Calculated properties

According to r²SCAN+U, K2NiF4 in I4/mmm has a volume of 15.0 Å³/atom. Measurements on it find a volume of 14.99 Å³/atom (diffraction).
According to optB86b-vdW, PdSBr in C2/m, no. 12 has a volume of 22.8 Å³/atom.
According to r²SCAN+rVV10, zircon-type titanium orthosilicate (without spin polarization) has a volume of 9.6 Å³/atom.
At the r²SCAN0 level, LiKF₂ in P4/nmm, no. 129 shows a volume of 12.9 Å³/atom.
According to PBE, Pt₅RhY₂ in P4/mmm, no. 123 has a volume of 17.3 Å³/atom.
According to PBE, USb₂O₆ in C2/m, no. 12 has a volume of 16.3 Å³/atom. In the lab, it shows a volume of 14.96 Å³/atom (diffraction).
At the PBE level, sodium fluoride in P6₃/mmc, no. 194 shows a volume of 15.7 Å³/atom. Measurements on NaF (Fm-3m) find a volume of 12.44 Å³/atom (303 K, diffraction).
According to r²SCAN+rVV10, CuK₂Cl₃F in Amm2, no. 38 has a volume of 24.5 Å³/atom.